Calculated properties

With GGA-PBEsol, we obtain for kravtsovite (PdAg2S) a ratio of the highest to the lowest resistivity by direction of 5.16, a phonon-limited resistivity at 300 K along the best direction of 21.35 μΩ cm, a Drude lifetime of the electrons at 300 K of 17.9 fs, a plasma energy in PBEsol of 2.60 eV, a phonon-limited resistivity at 77 K by Ziman's formula of 8.35 μΩ cm and a rise of the phonon-limited resistivity with temperature at 300 K of 0.35 % per K.
Calculations on molybdenum diselenide (MoSe2) (R3m, #160) with HSE06+D3 (remark: without LO-TO splitting) yield a highest zone-center phonon of 375 cm-1. Experimentally, MoSe2 (2H, P63/mmc) has a highest zone-centre phonon of 353 cm⁻¹ (few layers, film, 2 layers, 300 K, confocal Raman).
With r²SCAN, we obtain for CaAlSi (P63/mmc, #194) a logarithmic mean energy of the phonons that couple in r2SCAN of 14.0 meV, a London penetration depth without defects in r2SCAN of 59 nm, a coherence length without defects in r2SCAN of 165 nm, a spread of the superconducting gap over the Fermi surface in r2SCAN of 74 % and a product of λ and the phonons' mean square energy in r2SCAN of 233 meV².
With HSE, we obtain for NiSiS (Pca21, #29) a calculated least direct gap of 1.20 eV.
With anisotropic Eliashberg theory in PBEsol, we obtain for Cu3ZrSe4 (P-43m, #215) a superconducting temperature by anisotropic Eliashberg theory of 0.1 K.
Calculations on Sn2SeBr2 (R-3m, #166) with rev-vdW-DF2 yield a density of 5.05 g/cm³.
With HSE, we obtain for RuAsTe (P21/c, #14) a calculated least direct gap of 1.14 eV.
With r²SCAN, we obtain for Zr7Ir3 (P4/mbm, #127) a volume of 20.9 Å³/atom.
With r²SCAN+rVV10, we obtain for CsScSn2O6 (C2/m, #12) a volume of 15.4 Å³/atom.
With PET-OMAD, anharmonic (SCPH), static frequency at 300 K, on a structure that the potential relaxed and DFT didn't, we obtain for HgAl2Te4 (I-4, #82) (temperature: 300) a static frequency of the lowest optical mode at Γ at 300 K by SCPH in a learned potential of 38 cm⁻¹.
With r²SCAN+rVV10, we obtain for Cs2Pd3S4 (Fmmm, #69) a volume of 25.9 Å³/atom. In experiments on Cs2Pd3S4 (C2/m), the volume is 25.94 Å³/atom (diffraction).
With GGA-PBEsol, we obtain for TiCuSn (P63mc) a ratio of the highest to the lowest resistivity by direction of 4.88, a phonon-limited resistivity at 300 K along the best direction of 21.33 μΩ cm, a resistivity at 300 K of a square wire 8 nm wide of 28.2 μΩ cm, a Drude lifetime of the electrons at 300 K of 16.0 fs, a plasma energy in PBEsol of 2.60 eV and a phonon-limited resistivity at 77 K by Ziman's formula of 6.84 μΩ cm.
With the Bethe-Salpeter equation (on r²SCAN's bands, from HSE06's gap), we obtain for KInCl4 (I41/a) (gap: HSE06) a photon energy of the first bright exciton (counted from HSE06's gap) of 3.53 eV.
With r²SCAN+D4, we obtain for platinum(II) bromide (PtBr2) (Pnnm, #58) a calculated band gap of 0.99 eV.
Calculations on ZrNiAl (P-62m) with r²SCAN+rVV10, from the Fermi surface yield a mean plasma frequency of 2.86 eV.
With r²SCAN, for the best-conducting or the mean polarisation, we obtain for LuPt (Pm-3m, #221) an energy of the lowest plasmon for the best-conducting or the mean polarisation of 11.57 eV.
With r²SCAN, we obtain for NaSrNiGa (Cmcm, #63) a width of the hyperbolic range of photon energy of 0.00 eV, a chroma C* of 6, a lightness L* of 78, a redness a* of 1, a yellowness b* of 6 and a least plasma energy over polarisations of 3.26 eV.
Calculations on CaNiGe (Pnma, #62) (wavelength: 350, thickness: 10) with PBEsol, for the best-conducting or the mean polarisation (remark: above a zero of ε1 at 1.81 eV that is too damped to count) yield an energy of the lowest plasmon for the best-conducting or the mean polarisation of 14.44 eV.
With r²SCAN, we obtain for Na4In2F (Cmmm) a density of 3.48 g/cm³, an energy above competing phases of 60 meV/atom, a cohesive energy of 2.36 eV/atom and a states at Fermi level of 0.22 per eV per atom.
With optB86b-vdW, we obtain for Ca2In3I7 (Immm) a formation energy of -0.98 eV/atom.
Calculations on Al(SCN)S (Pmn21) with r²SCAN+rVV10 yield a static dielectric constant of 6.1.
Calculations on CaLaAlO4 (I4mm, #107) with PET-OMat, Reuss's bound at 300 K (on a structure that the potential relaxed and DFT didn't) yield a Reuss bulk modulus at 300 K by a learned potential of 152 GPa.
With r²SCAN+rVV10, we obtain for Ca2Si2Br (R-3m) a calculated band gap of 0.00 eV.
Calculations on AgAsSe (R-3m, #166) with r²SCAN+rVV10 yield a volume of 24.3 Å³/atom.
Calculations on SrPtSi3 (I4mm, #107) with r²SCAN yield a volume of 18.5 Å³/atom.
With r²SCAN, we obtain for YRhGe2 (Immm, #71) a density of 7.44 g/cm³, an energy above competing phases of -13 meV/atom, a cohesive energy of 5.23 eV/atom and a states at Fermi level of 0.25 per eV per atom.
With r²SCAN, we obtain for Li4UO5 (I4/m) an electronic permittivity of 4.00.
With r²SCAN, we obtain for BaNd2ZnO5 (I4/mcm) a volume of 14.7 Å³/atom. Measurements on it find a volume of 14.72 Å³/atom (diffraction).
With r²SCAN, we obtain for LiAl7 (Fm-3m, #225) a magnetic moment of 0.00 μB/atom.
Calculations on Ca2ScNbO6 (R3, #146) with r²SCAN yield a density of 4.18 g/cm³, an energy above competing phases of 19 meV/atom and a cohesive energy of 6.57 eV/atom.
With r²SCAN, we obtain for Lu2(CN2)3 (R32) (remark: without LO-TO splitting) a highest zone-center phonon of 2090 cm-1. As measured, Lu2(CN2)3 (R-3c) has a highest zone-centre phonon of 2080 cm⁻¹ (infrared).
With GGA-PBEsol, we obtain for CsCaAuHg3 (P3m1, #156) a formation energy of -0.42 eV/atom.